DFT results

InVLu [Fmm2], biaxial ε_∥ = +0.75%, (010) plane; DFT-PBEsol; computed band-gap energy 0.00 eV
cubic WO3, biaxial ε_∥ = +1%, (001) plane; GW (G0W0@PBE); computed band-gap energy 0.78 eV [experiment: unstrained WO3 (P21/c): band gap 2.62 eV]
Fe2BiRuO6 [R3], under 3 GPa; DFT-PBE; computed band-gap energy 0.00 eV
Al3Se2S [Cm]; PBE0@PBE; computed band-gap energy 2.58 eV
ordered In0.5Ga0.5P0.5Sb0.5 [Pmm2]; hybrid DFT (HSE06) (remark: doubtful: the step to a band edge, which was taken from another method's bands, may not hold here); computed band-gap energy 0.00 eV
ordered SnS0.75Se0.25 [Imm2], uniaxially strained by -2% along [100]; rev-vdW-DF2 (remark: doubtful: the k-points may have missed a band edge, or a crossing of bands); computed band-gap energy 0.23 eV [experiment: SnS0.75Se0.25 (alloy, orthorhombic, Pnma): smallest direct gap 1.2 eV (film, UV-Vis transmission)]
VMo2N3 [P-6m2], +0.8% biaxial strain in the (11-20) plane; DFT (LDA); computed band-gap energy 0.00 eV
ZnBaAsF [P4/nmm]; GW (G0W0@PBEsol); computed band-gap energy 0.88 eV
ZrSiC2 [R3m], biaxial ε_∥ = +3%, (0001) plane; GLLB-SC; computed band-gap energy 2.31 eV
Al3PAsSb [Cm], on the lattice of Ga3PAsSb; HSEsol; computed band-gap energy 1.52 eV
rock-salt AgBr [Fm-3m]; GW (G0W0@LDA); computed band-gap energy 1.86 eV [experiment: band gap 2.5 eV (powder, UV-vis diffuse reflectance)]
ordered YAl2.5Ga0.5N4 [P4/mmm], same cell size and shape as Y2Sc5GaN8; DFT-PBE; computed band-gap energy 0.71 eV
ordered Hf0.5Ti0.5Se2 [P-3m1]; DFT (r2SCAN); computed band-gap energy 0.00 eV
TiBe12 [I4/mmm]; DFT-PBE; computed band-gap energy 0.00 eV
HfNF [F-43m], uniaxially strained by -2.4% along [111]; GW (G0W0@LDA) (remark: doubtful: the step to a band edge, which was taken from another method's bands, may not hold here); computed band-gap energy 5.48 eV
CSi3 [R3m]; PBE+D2; computed band-gap energy 0.00 eV
ordered BeZn0.5Cd1.5S0.5Se2.5 [P3m1]; hybrid DFT (HSE06); computed band-gap energy 1.67 eV
MoTa [Cmmm], shear strain of +2.4% between the [100] and [010] directions; LAK; computed band-gap energy 0.00 eV
NbLi2Se2 [P-4m2], biaxial ε_∥ = +1.6%, (001) plane; DFT-PBEsol; computed band-gap energy 0.00 eV
BrF3 [Cmc21], +3% uniaxial strain along [001]; rev-vdW-DF2; computed band-gap energy 2.07 eV
Al2WMo [C2/m], +2% biaxial strain in the (001) plane, other dimensions held; DFT-PBEsol; computed band-gap energy 0.00 eV
MgCd2HgSe4 [Pmm2]; HSE06@PBE; computed band-gap energy 1.24 eV
SiO2 [Cmcm]; DFT (r2SCAN); computed band-gap energy 6.19 eV [experiment: SiO2 (phase not stated): band gap 8.8 eV (approximate value)]
Pb2TiSnO6 [P4/mmm]; DFT (LDA); computed band-gap energy 2.14 eV
GaYN2 [R-3m]; HSE06@PBE; computed band-gap energy 2.73 eV
ordered PbS0.5Se0.5 [P4/mmm]; HSE06@PBE; computed band-gap energy 0.61 eV [experiment: PbS0.5Se0.5 (alloy, Fm-3m): band gap 0.33 eV (300 K)]
ordered W0.75Mo0.25TiSi2 [Pm], biaxial ε_∥ = +0.8%, (010) plane; rev-vdW-DF2; computed band-gap energy 0.00 eV
ordered MoSe1.5Te0.5 [Pmm2], biaxial ε_∥ = -2.25%, (010) plane; HSE06@PBE; computed band-gap energy 0.90 eV [experiment: MoSe1.5Te0.5 (alloy, P63/mmc): optical gap 1.42 eV (1 layer, photoluminescence peak)]
Sn2ZrS6 [C2/m]; GW (G0W0@PBE); computed band-gap energy 1.52 eV
ZrSi3C2Ge2 [P3m1]; vdW-DF-cx; computed band-gap energy 0.00 eV
ordered InGa0.5Al0.5O3 [P-6m2]; HSE06@PBE; computed band-gap energy 3.15 eV
cubic CsPbBr3 [Pm-3m]; HSE06@PBE; computed band-gap energy 2.12 eV